La3PI3 (I4132): theory against experiment

Volume
- calculated, r2SCAN meta-GGA: 35.36 Å³/atom
- calculated, r2SCAN+rVV10: 34.53 Å³/atom
- experiment: 34.27 Å³/atom (diffraction)